Simulation summary

Crystal, Symmetry, System, measured, Functional, Average volume per atom [Å³/atom]
Co3Ni8, C2/m, -, -, PBEsol, 10.4
AgHg2AlTe4, I-4, -, -, r²SCAN+rVV10, 32.4
Ag2In2TeSe3, C2, -, -, r²SCAN+rVV10, 29.0
Cu2GeTeS2, Cc, -, -, r²SCAN+rVV10, 20.6
ε-FeSi-type NiSi, -, -, NiSi (Pnma): volume = 12.15 Å³/atom (diffraction), r2SCAN, 11.1
geikielite (MgTiO3), -, -, volume = 10.25 Å³/atom (diffraction), r²SCANh, 10.2
CaNdAl3O7, Cmm2, -, -, r2SCAN, 12.8
Sr2PdO3, C2/c, -, Sr2PdO3 (Immm): volume = 15.05 Å³/atom (diffraction), HSE06, 15.0
theta-Ni2Si, -, -, volume = 10.22 Å³/atom (diffraction), PBEsol, 10.6
TlScMo2O8, P-3m1, -, -, r2SCAN, 18.1
ThCu4Au, F-43m, -, -, r2SCAN, 15.6
Mg3Te2Se, Cmc21, -, -, r²SCAN+rVV10, 30.7
La2MgSb4, P-4m2, spin-restricted, -, vdW-DF-cx, 29.9
ZrTe4, P2_1/m, -, -, optB86b-vdW, 32.9
Cr3B4, Immm, -, volume = 8.20 Å³/atom (diffraction), r2SCAN, 8.2
Ca7Ga3N2, Cmmm, -, -, r2SCAN, 23.1
KMnCl3, Pnma, -, -, r²SCAN+rVV10, 23.7
K2Cd3Te4, Pnma, -, -, r²SCAN+rVV10, 34.6
ThNi2P2, Pnma, -, -, r2SCAN, 15.8
Ba4Cu2O7, P2_1/c, -, -, r²SCAN+U, 16.1
ScTi2W, Fm-3m, -, -, r2SCAN, 17.8
Tm4NiIn, F-43m, -, -, r2SCAN, 24.5
Al5As3Se3, Pmm2, -, -, HSE06, 24.2
Hf2TiN2, R3m, -, -, r2SCAN, 13.0
Th2PbC, P63/mmc, -, -, r2SCAN, 25.7
2H-WTe2, P6_3/mmc, -, -, rev-vdW-DF2, 25.5
V3GaN, Cmcm, -, -, r2SCAN, 11.8
Hf2InC MAX phase, -, -, -, r²SCAN+rVV10, 17.4
CaLaMnSbO6, Pc, -, -, r2SCAN, 12.8
Zr3TaFe8, R3m, -, -, r2SCAN, 14.5
TiO, P-62m, -, TiO (Fm-3m): volume = 9.11 Å³/atom (diffraction), r2SCAN, 10.3
Mg2Pd3Au, P4/mmm, -, -, r2SCAN, 16.0